Within RPBE, cubic diamond (carbon) is found to have a calculated E$_g$^dir of 5.555 eV. In experiments on C (Fd-3m), the smallest direct gap is 7.3 eV (ultraviolet reflectance with Kramers-Kronig analysis).